First-principles data

Q: What does WC give for HInO2 [Pmn21]?
A: The calculated Eg^dir is 1.981 eV.
In the lab, it shows an optical gap of 3.7 eV (at an unstated temperature, by diffuse reflectance, on a powder).